We ran r2SCAN on L10 CuAu and found that its density of states within about 0.2 eV of the Fermi level is 0.273 states/eV per atom.
We ran SCAN on PtNiCu3 (space group P3m1) (on the lattice of PtNiAl3) (remark: doubtful) and found that its density of states within about 0.2 eV of the Fermi level is 0.786 states/eV per atom.
We ran PBEsol on Li4WO4 (space group I4/m) and found that its volume is 10.3 Å³ per atom.
In the lab, Cd2ZnSe3 (alloy, P63mc) shows a band gap of 1.99 eV (295 K, photoluminescence). We ran HSE06@PBE on Cd2ZnSe3 (space group P3m1) and found that its theoretical band gap is 1.34 eV.
When ordered W0.25Mo0.75Te2 (space group Imm2) ((001) in-plane biaxial strain of -3.6%, no out-of-plane cell relaxation) is calculated with rev-vdW-DF2, the hole mass (harmonic mean over directions) is 0.567 m_e, the energy relative to the unstrained cell is 24.98 meV/atom and the mean in-plane stress, positive in tension is -4.853 GPa.
When AgCuIn2Se4 (space group Ama2) is calculated with PET-OMat-S (machine-learned potential), the volume is 27.2 Å³ per atom.
When bismuth oxyselenide (space group I4/mmm) (at a pressure of 4.5 GPa) is calculated with MACE-MPA-0 (machine-learned potential) (remark: without LO-TO splitting), the highest zone-center phonon frequency is 437 cm⁻¹.
We ran LDA on B3AlN2Sb2 (space group P3m1) and found that its density of states within about 0.2 eV of the Fermi level is 0.197 states/eV per atom.
We ran PBE+U on Gd2La3Ir2 (space group C2/c) and found that its lattice constant a is 16.74 Å, its lattice constant b is 6.725 Å, its lattice constant c is 7.398 Å and its β of the conventional cell is 96.60 °.
When Ta2As3P (space group Cm) (-1% uniaxial strain along [001]) is calculated with PET-OMat-S (machine-learned potential), the volume is 17.8 Å³ per atom.
When ordered MoS1.75Se0.25 (space group Pm) (-4.5% biaxial strain parallel to (001)) is calculated with PET-MAD-S 1.6+D3(BJ) (machine-learned potential), the energy relative to the unstrained cell is 65.51 meV/atom and the mean in-plane stress, positive in tension is -13.44 GPa.
Experimentally, unstrained SiC (alpha, wurtzite, P63mc) has an electron mass of 0.6 m_e (300 K). We ran r2SCAN on 14H-SiC (space group P3m1) (+1.6% uniaxial strain along [1-100], other dimensions held) and found that its mean electron effective mass is 0.45 electron masses.
We ran BLYP on L12 CoPd3 and found that its volume is 15.3 Å³ per atom.
We ran LDA on ReSSe (space group P-6m2) (using the WSSe cell parameters) and found that its density of states within about 0.2 eV of the Fermi level is 0.900 states/eV per atom and its largest spin moment on one atom is 0.000 μB.
When ordered GeS0.5Te0.5 (space group Pm) is calculated with PBE, the lattice constant a is 4.383 Å, the lattice constant b is 4.003 Å, the lattice constant c is 6.082 Å, the density is 4.769 g/cm³, the mean distance to the nearest neighbour is 2.558 Å and the β of the conventional cell is 95.69 °.
When PbI4 (space group P-43m) is calculated with rev-vdW-DF2, the volume is 43.1 Å³ per atom.